Simulation summary

Formula & Symmetry & Case & Theory & Remark & Result & experimental value \\
\hline
O3-lithium nickelate & - & - & revPBE & - & total magnetic moment per atom 0.25 μB per atom & - \\
BaSc2TiO6 & #155 & - & PBE+U+D3(BJ)-ATM & - & CBM effective mass 1.07 m_e & - \\
Mg3ZnO4 & Imm2 & - & DFT-PBE & without LO-TO splitting & highest phonon wavenumber at q = 0 (without LO–TO splitting) 541 cm^-1 & - \\
ordered Ta0.25Nb0.75O2 & #65 & under +5.4% shear between [010] and [100] & PET-OMAD-S (machine-learned potential) & - & energy difference ΔE with respect to the unstrained lattice 3.888 meV atom⁻¹; shear component of the stress tensor 1.897 GPa & - \\
ZrS2 & P21/c & - & HSE06@PBE & - & calculated energy band gap 1.54 eV & ZrS2 (phase not stated): band gap 1.7 eV (bulk) \\
ordered InTe0.25Se0.25S0.5 & #160 & - & PBE+D4 & - & calculated energy band gap 0.20 eV & - \\
NaGa4 & #139 & - & DFT-PBEsol & - & lattice parameter a 4.212 angstrom; ρ 5.037 g/cm³; longest Ga bond length in the first coordination shell 2.623 angstrom & a = 4.226, c = 11.263 Å \\
Pb2GaNbO6 & #123 & +1% (100) biaxial strain, out-of-plane dimension fixed & MACE-MPA-0 (machine-learned potential) & - & energy difference ΔE with respect to the unstrained lattice 2.933 meV atom⁻¹; mean biaxial stress (tension positive) 3.461 GPa & - \\
Zr4Al3 & P6/mmm & -1.2% biaxial strain in the (0001) plane & DFT-PBE & - & volume per atom 19.4 Å^3/atom & - \\
tin(II) selenide (SnSe) & - & ultrathin sheet & DFT-PBE & without LO-TO splitting & highest phonon wavenumber at q = 0 (without LO–TO splitting) 154 cm^-1 & - \\
Zn2STe & P3m1 & - & PET-OMAD-S (machine-learned potential) & - & second-order elastic constant C44 19.85 GPa; polycrystalline Poisson's ratio ν (Hill average) 0.306; longitudinal sound speed in the polycrystalline material 4.282 km/s; transverse elastic wave velocity in the polycrystal 2.264 km/s; Debye temperature from elastic constants 263.0 K & - \\
SrTiPt2Ga2 & Imm2 & at 1 GPa & DFT-PBE & - & volume per atom 19.8 Å^3/atom & - \\
ScAlO3 & R3c & -1.6% biaxial strain in the (0001) plane & DFT-PBEsol & - & volume per atom 9.6 Å^3/atom & unstrained ScAlO3 (Pnma): volume 9.30 Å³/atom (283 K, diffraction) \\
GdNi8P5 & #59 & - & PBE+U & - & enthalpy of formation -0.65 eV per atom & - \\
Li2SrTaNbO7 & #107 & - & DFT-PBEsol & - & lattice parameter a 3.947 angstrom; c-axis lattice parameter 18.08 angstrom; ρ 5.746 g/cm³; average nearest-neighbor distance 2.028 angstrom & - \\
AgTlSe2 & #160 & - & DFT-PBEsol & - & volume per atom 28.4 Å^3/atom & AgTlSe2 (P-31m): volume 28.01 Å³/atom (diffraction) \\
B4NPAs2 & #25 & - & PBE+D3(BJ) & - & volume per atom 14.6 Å^3/atom & - \\
TiSnS4 & #187 & - & r2SCAN+D3(BJ) & - & enthalpy of formation -0.82 eV per atom & - \\
ordered Ge0.6Si0.4 & #160 & -0.8% biaxial strain parallel to (0001) & GFN1-xTB (tight binding) & - & volume per atom 23.1 Å^3/atom & - \\
Ta3Ir2Co6Al & #8 & - & DFT-PBEsol & - & D(E) averaged from about 0.4 eV below to about 0.4 eV above EF 1.121 states/eV per atom & - \\
MgAgAs-type LuNiSb & - & +3.6% biaxial strain parallel to (111) & DFT-PBEsol & - & lowest optical phonon frequency at Γ (imaginary shown as negative) 145.8 cm^-1 & - \\
Nb2Se5 & #65 & - & DFT-PBE & - & ρ 4.602 g/cm³; average nearest-neighbor distance 2.516 angstrom; lattice parameter a 4.993 angstrom; unit-cell edge length b 16.76 angstrom; c-axis lattice parameter 5.008 angstrom; avg. 1NN shell distance (Se site) 2.565 angstrom & - \\
ferrous iodide (FeI2) & - & ultrathin sheet, in-plane strain: +2.4%, biaxial & HSE03 & - & largest local magnetic moment (spin contribution) 3.591 μB & - \\
ordered Sc0.5In0.25Al0.25N & #119 & +1.6% (100) biaxial strain, out-of-plane dimension fixed & GW (G0W0 from PBEsol) & - & calculated energy band gap 2.70 eV & - \\